DFT results

Formula, Symmetry, System, experiment, Method, Remark, Result
zinc-blende AlAs, -, "under biaxial strain of +1.5% in the (110) plane, other dimensions fixed", "unstrained AlAs (zinc blende, F-43m): band gap 2.1 eV (photoresponse of surface barrier contact)", GGA-PBEsol, -, theoretical band-gap energy 1.3 eV
Mg2CdHgTe4, Pm, -, -, HSE, -, crystal density 5.156 g/cm³; mean nearest-neighbour (NN) spacing 2.817 angstrom; unit cell dimension a 7.963 angstrom; cell parameter along the b axis 4.645 angstrom; lattice constant c 8.030 angstrom; conventional-cell β 109.0 °
TaRuCoMg, F-43m, using the TaRuCoZn cell parameters, -, r2SCAN+rVV10, -, mean density of states in a window of roughly ±0.2 eV centred on EF 0.127 states/eV per atom; maximum local spin moment 0.017 Bohr magnetons
Zn5S3SeTe, R3m, -, -, r²SCAN, doubtful, lattice contribution to the c-axis thermal conductivity at 300 K 6.638 W m⁻¹ K⁻¹
In2MnZnF6, Fm-3m, -, -, LDA+U, -, incompressibility 90 GPa
Cs2AuBi, Cmcm, -, -, r²SCAN, doubtful, static dielectric constant ε0 12
Ti2GeSSe5, P3m1, -, -, r2SCAN+rVV10, -, crystal density 5.041 g/cm³; mean nearest-neighbour (NN) spacing 2.523 angstrom; unit cell dimension a 3.529 angstrom; mean distance between the titanium site and the 6 closest atoms 2.547 angstrom
InBPSb, Pmm2, -, -, HSE, -, heat of formation 0.0 eV per atom
CdGe2SeTe2, P3m1, -, -, LDA, -, average volume per atom 24 Å³ per atom
Sc2Sn, I4/mmm, -, -, r²SCAN, without LO-TO splitting, highest phonon wavenumber at q = 0 (without LO–TO splitting) 207 cm⁻¹
Tl2O2ClI, Pmm2, -, -, SOGGA11, -, theoretical band-gap energy 0.7 eV
HInS2, R3m, -, -, r²SCAN, -, heat of formation -0.5 eV per atom